According to DFT (PBEsol), Ti<sub>2</sub>CSn MAX phase has a mean atomic volume of 14.5 Å³/atom.

According to MS2, ordered Mg<sub>0.5</sub>Zn<sub>0.5</sub>O (P4/mmm) (+1.2% biaxial strain in the (001) plane) has a mean atomic volume of 9.7 Å³/atom.

According to DFT (PBEsol), CsCl-type ScAg has a mean atomic volume of 19.4 Å³/atom. Experiment gives it a volume of 19.86 Å³/atom (diffraction).

At the GFN1-xTB (tight binding) level, zinc-blende boron monoarsenide (-2.4% biaxial strain in the (001) plane) shows a mean atomic volume of 12.6 Å³/atom. As measured, unstrained BAs (F-43m) has a volume of 13.63 Å³/atom (diffraction).

According to DFT (PBEsol), 2H-carborundum (at 6 GPa) has a mean atomic volume of 10.1 Å³/atom. In experiments on SiC (P63mc) at ambient pressure, the volume is 10.34 Å³/atom (diffraction).

At the DFT (PBEsol) level, hcp yttrium (P6<sub>3</sub>/mmc) (at 1 GPa) shows a mean atomic volume of 30.5 Å³/atom. As measured, Y (P63/mmc) at ambient pressure has a volume of 33.01 Å³/atom (diffraction).

According to DFT (PBEsol), L12 AuCu<sub>3</sub> has a mean atomic volume of 12.8 Å³/atom. In the lab, it shows a volume of 13.08 Å³/atom (diffraction).

According to r2SCAN meta-GGA, gamma-Cu<sub>3</sub>Sn (Fm-3m) has a mean atomic volume of 14.1 Å³/atom. In the lab, Cu3Sn (Cmcm) shows a volume of 14.27 Å³/atom (293 K, diffraction).

At the rev-vdW-DF2 level, trilithium arsenide (Fm-3m) shows a mean atomic volume of 14.4 Å³/atom. When Li3As (P63/mmc) is measured, the volume is 16.27 Å³/atom (diffraction).

At the AM05 level, fluorite-type cobalt disilicide (Fm-3m) (at 8 GPa) shows a mean atomic volume of 12.0 Å³/atom. Experiment gives CoSi2 (Fm-3m) at ambient pressure a volume of 12.87 Å³/atom (diffraction).

At the MS2 level, CsK2Sb (Fm-3m) shows a mean atomic volume of 40.2 Å³/atom.

At the r2SCAN meta-GGA level, Ru2GeHf (P4/mmm) shows a mean atomic volume of 15.2 Å³/atom.

At the DFT (PBEsol) level, famatinite-type In<sub>0.25</sub>Ga<sub>0.75</sub>P shows a mean atomic volume of 21.3 Å³/atom.

According to PET-OMat-S (machine-learned potential), B<sub>2</sub>AlN<sub>3</sub> (Imm2) has a mean atomic volume of 7.4 Å³/atom.

According to BLYP, the indium copper sulfide InCuS<sub>2</sub> (P3m1) has a mean atomic volume of 21.5 Å³/atom. As measured, InCuS2 (I-42d) has a volume of 21.20 Å³/atom (diffraction).

According to PET-MAD-S 1.6 (machine-learned potential), NaNCO (R3m) (+1.5% biaxial strain in the (0001) plane) has a mean atomic volume of 14.3 Å³/atom. In experiments on unstrained NaNCO (R3m), the volume is 13.93 Å³/atom (diffraction).

At the PET-MAD-S 1.6 (machine-learned potential) level, the potassium zinc arsenide KZnAs (P-6m2) shows a mean atomic volume of 26.3 Å³/atom. Experiment gives KZnAs (P63/mmc) a volume of 26.43 Å³/atom (diffraction).

At the DFT (PBEsol) level, B3 beryllium telluride (+1.2% biaxial strain in the (110) plane) shows a mean atomic volume of 22.5 Å³/atom.

At the DFT (PBE) level, platinous sulfide (P4<sub>2</sub>/mmc) shows a mean atomic volume of 19.0 Å³/atom. Experimentally, it has a volume of 18.36 Å³/atom (diffraction).

According to DFT (PBEsol), the aluminum sulfide Al<sub>3</sub>S<sub>2</sub> (R32) has a mean atomic volume of 24.0 Å³/atom.

According to DFT (PBEsol), the barium copper selenide BaCu<sub>2</sub>Se<sub>2</sub> (I4/mmm) (-0.5% biaxial strain in the (001) plane) has a mean atomic volume of 20.5 Å³/atom. Experimentally, unstrained BaCu2Se2 (I4/mmm) has a volume of 21.52 Å³/atom (diffraction).

According to DFT (PBE), the calcium nickel phosphide CaNi<sub>2</sub>P<sub>2</sub> (I4/mmm) has a mean atomic volume of 14.4 Å³/atom.

According to DFT (PBEsol), B2SbP (P-4m2) has a mean atomic volume of 14.5 Å³/atom.

According to DFT (PBEsol), ordered Mg<sub>0.5</sub>Cd<sub>0.5</sub>S (P-4m2) (+3% biaxial strain in the (001) plane) has a mean atomic volume of 23.8 Å³/atom.

According to DFT-LDA, zinc-blende BeS (F-43m) (+0.8% uniaxial strain along [111]) has a mean atomic volume of 13.9 Å³/atom.

At the DFT (PBE) level, the Ta-Ag-Co compound TaAgCo<sub>2</sub> (P4/mmm) shows a mean atomic volume of 13.7 Å³/atom.

According to DFT-LDA, ordered Sn<sub>0.25</sub>Si<sub>0.75</sub> (Fmm2) (-0.5% biaxial strain in the (001) plane) has a mean atomic volume of 24.2 Å³/atom.

At the DFT (PBEsol) level, the Ca-Mg-Bi compound CaMg<sub>2</sub>Bi<sub>2</sub> (P-3m1) (at 4 GPa) shows a mean atomic volume of 27.0 Å³/atom. As measured, CaMg2Bi2 (P-3m1) at ambient pressure has a volume of 29.57 Å³/atom (173 K, diffraction).

At the revPBE level, silicon(IV) oxide (I4<sub>1</sub>/amd) shows a mean atomic volume of 9.0 Å³/atom. Experimentally, SiO2 (P3121) has a volume of 12.58 Å³/atom (diffraction).

According to PET-MAD-S 1.6 (machine-learned potential), Mg3Sb2 (P-3m1) (at 3 GPa) has a mean atomic volume of 24.6 Å³/atom. Experimentally, Mg3Sb2 (P-3m1) at ambient pressure has a volume of 26.18 Å³/atom (diffraction).

According to DFT-LDA, CsCl-type TaMo has a mean atomic volume of 15.9 Å³/atom.

At the DFT (PBE) level, ordered In<sub>0.5</sub>Al<sub>0.5</sub>N (P3m1) shows a mean atomic volume of 13.4 Å³/atom.